Calculated properties

zinc-blende GaBi
functional: PET-OMAD-S (machine-learned potential)
average volume per atom: 31.6 Å³ per atom

Bi3 Ge1 (Cm), in the Bi3Sb lattice
functional: AM05
near-Fermi-level density of states (DOS, window half-width ≈ 0.2 eV): 0.596 states/eV per atom

Al2 As1 Sb1 (P-4m2)
functional: PBE
elastic tensor component C13: 41.42 GPa
elastic tensor component C33: 87.98 GPa
elastic tensor component C44: 42.09 GPa
Poisson's ratio νH in the Hill approximation: 0.255
empirical Vickers hardness estimate: 5.053 GPa
longitudinal wave velocity of the polycrystalline aggregate: 5.115 km/s

In2AlSb3 (P3m1)
functional: PET-OMat-S (machine-learned potential)
average volume per atom: 34.3 Å³ per atom

O6 Te1 W1 (P4cc), pressure: 2.5 GPa
functional: PET-OMAD-S (machine-learned potential)
average volume per atom: 13.3 Å³ per atom

LiVF3 (R-3)
functional: PBEsol
average volume per atom: 10.1 Å³ per atom

Mn1 Na1 O2 (P-1), +0.5% axial strain in the [001] direction
functional: PBE+U
highest spin magnetic moment among all atomic sites: 3.854 μ_B
observed: unstrained Mn1 Na1 O2 (P-1): ordered moment 2.92 μB (for Mn, neutron powder diffraction)

Co1 Li2 O4 Ti1 (P2/m)
functional: PBEsol
magnetic moment per atom: 0.12 μ_B/atom

La1 O3 Y1 (P3m1)
functional: revPBE
average volume per atom: 15.5 Å³ per atom

Ga1 O3 Sc1 (R32)
functional: PBE
remark: doubtful
hole effective mass mh* harmonically averaged over directions: 1.429 m_0

Mn2FeCoNi12 (I4/mmm)
functional: PBEsol
near-Fermi-level density of states (DOS, window half-width ≈ 0.4 eV): 1.060 states/eV per atom
spin polarization near EF: -34.56 %
highest spin magnetic moment among all atomic sites: 3.215 μ_B

Cd1 Te1
functional: PBE+D3
remark: doubtful: it includes the strain energy of another functional's geometry
relative energy (rocksalt phase = 0): -103.0 meV/atom

Ge1 N2 Sn1 (I-42d), pressure: 4 GPa
functional: PBE
computed band-gap energy: 0.17 eV

HfNiSi (F-43m), +3% biaxial strain in the (001) plane
functional: PBEsol
remark: doubtful
mean electronic dielectric constant ε∞: 20.20
static refractive index n(0) averaged over directions: 4.495

γ′-TiCo3
functional: PBEsol
near-Fermi-level density of states (DOS, window half-width ≈ 0.2 eV): 1.126 states/eV per atom
spin polarization near EF: -70.13 %
highest spin magnetic moment among all atomic sites: 1.107 μ_B

gamma-Si3N4, +1.6% (001) biaxial strain
functional: PBEsol
remark: doubtful
energy relative to the unstrained structure: 7.439 meV/atom